Computed values

formula, space group, experimental value, functional, result
BiCoRhO6, P312, -, r2SCAN+U, E_f -1.03 eV atom⁻¹
Si5O(PO4)6, R-3, -, DFT (r2SCAN), in-plane electron effective mass m*_ab 0.54 mₑ; electron effective mass along c 0.58 mₑ
Fr3VCl6·4H2O, Immm, -, r2SCAN+U, J_s 0.050 T
Ag4SbS5, I4/m, -, DFT (r2SCAN), shear modulus of elasticity 24.1 GPa; elastic modulus (E) 65.1 GPa; Poisson's ratio 0.35; mass density 6.14 g/cm^3; bulk modulus under hydrostatic loading 70.4 GPa; universal anisotropy index (5G_V/G_R + K_V/K_R − 6) 0.34
BaGeSe3, Cmce, -, hybrid DFT (HSE06), computed minimum direct band gap 1.87 eV; computed band gap in the presence of spin-orbit coupling 1.66 eV
C6H5Cl2N, P21/c, -, hybrid DFT (HSE06), computed minimum direct band gap 4.54 eV; computed band gap in the presence of spin-orbit coupling 4.46 eV
NbPtCu4, F-43m, -, DFT (r2SCAN), DOS at the Fermi level (SOC included) 0.64 per eV per atom; atomisation energy per atom including spin-orbit effects 4.70 eV atom⁻¹
Y3MgN, Cmmm, -, DFT (r2SCAN), volume 23.5 Å^3/atom
Ca3Mn2O6, I4/mmm, -, r2SCAN+U, energy separation to the next valence band of the same spin 0.03 eV
BaSnS2, Pm, "BaSnS2 (monoclinic, P21/c): Debye temperature 198 K (powder, calorimetric, heat capacity)", r2SCAN+rVV10, K/G 1.84; longitudinal wave velocity 3.94 km s⁻¹; transverse sound velocity 2.21 km s⁻¹; Debye velocity 2.46 km s⁻¹; Debye temperature 242 K; glass limit of κ_lat 0.51 W/m-K
Y6Sb3As2Se, C2/m, -, r2SCAN+rVV10, bare conduction-electron plasma energy E_p 3.18 eV; smallest principal Drude plasma energy ħω_p 3.05 eV; lowest plasmon energy 0.84 eV; transparency window width above the plasmon energy 0.14 eV; α_s (opaque sample) 63 %; visible transmittance T_vis at a film thickness of 10 nm 39 %
Sr2CaZn2, P4/mbm, -, DFT (r2SCAN), volume 33.3 Å^3/atom